First-principles data

Q: What does HSE06 give for AgAsSe2 in No. 160?
A: The computed VBM–CBM gap is 0.5 eV.
As measured, AgAsSe2 (rocksalt (B1), Fm-3m) has a band gap of 0.9 eV.

Q: What does MACE-MPA-0 (machine-learned potential) give for PtIr2Cu3 in No. 187 ((0001) plane strained biaxially by +1.5%)?
A: The strain energy is 8.439 meV/atom and the half-trace of the in-plane stress tensor (compression negative) is 6.401 GPa.

Q: What does SevenNet-l3i5 (machine-learned potential) give for Ca2Cu4Te3Se in No. 8 (at a pressure of 1.5 GPa)?
A: The volume per atom is 23 Å³ per atom.

Task: estimate the MS0 result for GeSi9C2 in Pmm2 (+2.4% uniaxial strain along [100], other dimensions held) (remark: doubtful: the gap is so narrow that the bands may be crossed or inverted).
Answer: computed VBM–CBM gap 0.1 eV

Task: estimate the PET-MAD-S 1.6 (machine-learned potential) result for MgAu2ZnAl in P3m1.
Answer: volume per atom 18 Å³ per atom

Q: What does GFN1-xTB (tight binding) give for β-silicon nitride (applied [0001]–[1-100] shear of +2.25%)?
A: The computed E_g (direct) is 5.197 eV.
When unstrained Si3N4 (c (cubic), Fd-3m) is measured, the band gap is 4.8 eV.

Q: What does r2SCAN give for Ti4AuSiN2 in No. 187?
A: The volume per atom is 13 Å³ per atom.

Task: estimate the r2SCAN result for ZrPd2Zn in P63/mmc.
Answer: formation energy -0.7 eV per atom

Q: What does r2SCAN give for HfZr2PbO8 in No. 121 (at a pressure of 7.5 GPa) (remark: without LO-TO splitting)?
A: The top zone-centre optical mode is 704 cm⁻¹.

Q: What does SevenNet-0 (machine-learned potential) give for ScHf3C2S2 in P3m1?
A: The elastic stiffness c44 is 81.63 GPa, the Voigt-Reuss-Hill Poisson ratio ν_VRH is 0.283, the aggregate compressional wave velocity V_P is 5.381 km/s, the v_t (polycrystal) is 2.962 km/s and the Debye characteristic temperature from elastic data is 399.0 K.

Task: estimate the GLLB-SC result for Sr2SF2 in No. 164.
Answer: computed VBM–CBM gap 6.9 eV

Q: What does PBEsol give for Ru4NiPdAl4 in No. 38 (uniaxially strained by -1.5% along [001], zero transverse strain)?
A: The computed VBM–CBM gap is 0.0 eV.

Task: estimate the SCAN+rVV10 result for MgGa2Se4 (magnesium gallium selenide) in No. 111.
Answer: formation energy -0.8 eV per atom

Q: What does PBEsol give for Ge3Si in No. 51 ((010) plane strained biaxially by -3%)?
A: The lowest ω_opt(Γ) (< 0 if imaginary) is 62.11 cm⁻¹.

Task: estimate the PBEsol result for KRhTe2 in No. 166.
Answer: elastic stiffness c33 50.28 GPa, elastic stiffness c44 20.20 GPa, Voigt-Reuss-Hill Poisson ratio ν_VRH 0.277, aggregate compressional wave velocity V_P 3.557 km/s, v_t (polycrystal) 1.976 km/s and Debye characteristic temperature from elastic data 217.3 K

Task: estimate the PET-OMat-S (machine-learned potential) result for hexagonal InGaO3 (-1.5% strain applied along the [11-20] axis).
Answer: volume per atom 12 Å³ per atom
Experimentally, unstrained InGaO3 (P63/mmc) has a volume of 11.42 Å³/atom (diffraction).

Q: What does PBEsol+DMFT give for Ta2MoCO2 in No. 6 (same cell size and shape as Ta2MoCN2)?
A: The largest long-lived d-shell local moment in the paramagnetic state is 0.463 Bohr magnetons, the largest instantaneous d-shell moment m_inst is 1.762 Bohr magnetons and the ratio of the quasiparticle effective mass to the band mass is 1.340.

Task: estimate the r2SCAN result for AgInSn2 in No. 25.
Answer: formation energy 0.1 eV per atom

Task: estimate the HSEsol result for Hf2Ti2C in No. 164.
Answer: elastic stiffness c33 257.9 GPa, elastic stiffness c44 77.05 GPa, Voigt-Reuss-Hill Poisson ratio ν_VRH 0.222, aggregate compressional wave velocity V_P 5.328 km/s, v_t (polycrystal) 3.187 km/s and Debye characteristic temperature from elastic data 411.0 K

Q: What does PBEsol+D3(BJ)-ATM give for CaCdPH in No. 186 (remark: without LO-TO splitting)?
A: The top zone-centre optical mode is 1373 cm⁻¹.

Task: estimate the LDA result for Sr3Al2As4 in C2/c (+1.5% biaxial strain in the (100) plane).
Answer: computed VBM–CBM gap 1.1 eV

Q: What does TASK give for BaZnSiGe2 in No. 107?
A: The density of electronic states g(E) within roughly 0.2 eV on either side of the Fermi level is 0.241 states/eV per atom.

Task: estimate the HSE06 result for SrZn2 in No. 129.
Answer: computed VBM–CBM gap 0.0 eV

Task: estimate the r2SCAN result for rock-salt magnesium selenide (-1.5% strain applied along the [111] axis) (remark: without LO-TO splitting).
Answer: top zone-centre optical mode 189 cm⁻¹

Task: estimate the PBEsol result for Sn4PN7 in No. 146.
Answer: formation energy 0.3 eV per atom

Task: estimate the LDA result for Ta2CrIr in No. 123.
Answer: volume per atom 15 Å³ per atom

Task: estimate the r2SCAN result for LT-TiPtGe (+0.75% strain applied along the [110] axis).
Answer: lowest ω_opt(Γ) (< 0 if imaginary) 194.1 cm⁻¹, ⟨ε_∞⟩ 17.50 and mean long-wavelength refractive index 4.184

Task: estimate the PBEsol+D3 result for BeZn3TeS3 in Cm.
Answer: harmonic mean of the directional hole effective masses 0.346 mₑ

Q: What does HSE06 give for Cd4SSeTe2 in No. 160 ((0001) plane strained biaxially by -1%)?
A: The out-of-plane strain normal to (0001) is 0.800 %.

Q: What does SCAN give for SiTe2 (silicon ditelluride) in No. 72?
A: The computed VBM–CBM gap is 0.4 eV.

Task: estimate the HSE06 result for Pb3Sn3SeS5 in No. 8 ((100) plane strained biaxially by +1.5%) (remark: without LO-TO splitting).
Answer: top zone-centre optical mode 241 cm⁻¹

Task: estimate the PBEsol result for VOsPt2 in No. 123.
Answer: aggregate compressional wave velocity V_P 5.453 km/s, v_t (polycrystal) 3.102 km/s and Debye characteristic temperature from elastic data 425.3 K